[GGA-PBE] monoclinic Pr₂Te₄O₁₁ in #15: heat of formation = -1.79 eV atom⁻¹
[r²SCANh] rock-salt lithium iodide: aggregate shear modulus = 13.5 GPa, isotropic Young's modulus = 33.3 GPa, orientation-averaged Poisson's ratio = 0.231, elastic constant C11 = 35.2 GPa, elastic constant C12 = 13.3 GPa, elastic constant C13 = 13.3 GPa; vs experimental value: shear modulus 10.89 GPa (rock salt, single crystal, 295 K, Hill average of single-crystal constants, ultrasonic pulse), Young's modulus 27.45 GPa (NaCl structure, polycrystal, 298 K, Voigt-Reuss-Hill average of single-crystal constants, from single-crystal elastic constants), Poisson's ratio 0.261 (rock salt, single crystal, 295 K, Hill average of single-crystal constants, ultrasonic pulse), C11 29.2 GPa (an adiabatic constant, at room temperature), C12 14 GPa (rock salt, single crystal)
[r²SCAN] cubic Ag₂MoO₄ (silver molybdate) in #227: total (electronic + ionic) dielectric constant = 10.0; vs experimental value: static permittivity 8.08 (ceramic, microwave, sintered at 450 C)
[B3LYP] CoF2 in P42/mnm: unit cell dimension a = 4.744 Å, c-axis lattice parameter = 3.210 Å; vs experimental value: a = 4.699, c = 3.196 Å (rutile type)
[PBE0] monoclinic LiSrBO₃ in #14: mean atomic volume = 11.8 Å³ per atom; vs experimental value: volume 11.64 Å³/atom (diffraction)
[GGA-PBE] layered perovskite neodymium dititanate: mean atomic volume = 12.7 Å³ per atom; vs experimental value: volume 12.25 Å³/atom (diffraction)
[PET-OMat (a learned potential that was trained on PBE), at its own relaxed structure and not DFT's] pseudowollastonite-type strontium metasilicate: heat of formation = -3.02 eV atom⁻¹; vs experimental value: formation enthalpy -1633.9 kJ/mol (298 K)
[GGA-PBE] Zn3P2S8 in P-4n2: unit cell dimension a = 7.918 Å, c-axis lattice parameter = 9.192 Å; vs experimental value: a = 7.823, c = 9.053 Å (diffraction)
[r²SCANh] alpha-calcium fluoride: zone-centre transverse optical phonon frequency = 265 cm-1; vs experimental value: zone-centre TO phonon 259 cm⁻¹ (fluorite, single crystal, infrared)
[GGA-PBEsol] orthorhombic Ca₂CuO₃ (dicalcium cuprate) in #71: aggregate shear modulus = 68.3 GPa, isotropic Young's modulus = 173 GPa, orientation-averaged Poisson's ratio = 0.265, elastic constant C11 = 185 GPa, elastic constant C12 = 36.4 GPa, elastic constant C13 = 51.6 GPa
[r²SCANh] Cr2GaC in P63/mmc: Cr spin moment = 2.16 μB
[AFQMC, under hydrostatic pressure] alpha-Al2O3 in R-3c, on the r2SCAN structure (remark: in a supercell of 10 atoms, carried to the infinite crystal by the RPA): bulk modulus = 255 GPa; vs experimental value: bulk modulus 253 GPa (corundum, isothermal, ruby, powder XRD)
[revPBE] Tl-2212 (Tl-2212): unit cell dimension a = 3.929 Å, c-axis lattice parameter = 30.664 Å; vs experimental value: a = 3.855, c = 29.318 Å (single crystal, single-crystal X-ray diffraction)
[r²SCAN] spinel zinc chromite: heat of formation = -2.28 eV atom⁻¹; vs experimental value: formation enthalpy -1554 kJ/mol (298 K)
[GGA-PBEsol] mullite-type Bi₂Fe₄O₉: mean atomic volume = 13.2 Å³ per atom; vs experimental value: volume 13.34 Å³/atom (diffraction)
[HSE06] ferroelectric lithium tantalate: calculated bandgap energy = 5.43 eV; vs experimental value: band gap 4.7 eV
[r²SCAN+D3] CdI2-type germanium diiodide: unit cell dimension a = 4.233 Å, c-axis lattice parameter = 6.937 Å; vs experimental value: a = 4.249 Å (CdI2 type)
[PBE0] orthorhombic La₂ZrS₅ (lanthanum zirconium sulfide) in #62, on the r2SCAN structure: calculated minimum direct band gap = 2.55 eV
[r²SCAN-L] monoclinic OsGe₂ (osmium digermanide) in #12: unit cell dimension a = 9.045 Å, lattice parameter b = 3.135 Å, c-axis lattice parameter = 7.737 Å, lattice angle β = 119.27 deg
[r²SCANh] monoclinic Ca₄GdO(BO₃)₃ (GdCOB) in #8: calculated bandgap energy = 5.94 eV
[MS2] double perovskite cesium sodium bismuth chloride: unit cell dimension a = 10.875 Å; vs experimental value: a = 10.839 Å (cubic double perovskite, single crystal, 300 K, X-ray diffraction)
[MS2] 3R-zirconium dichloride: unit cell dimension a = 3.390 Å, c-axis lattice parameter = 20.929 Å; vs experimental value: a = 3.382, c = 19.38 Å (diffraction)
[rVV10] trigonal Rb₂ZrF₆ (rubidium hexafluorozirconate) in #164: calculated minimum direct band gap = 6.70 eV
[HSE06+D3] zinc-blende GaAs in F-43m (remark: without LO-TO splitting): top zone-centre optical mode = 280 cm-1; vs experimental value: highest zone-centre phonon 267.5 cm⁻¹ (zone-centre TO phonon)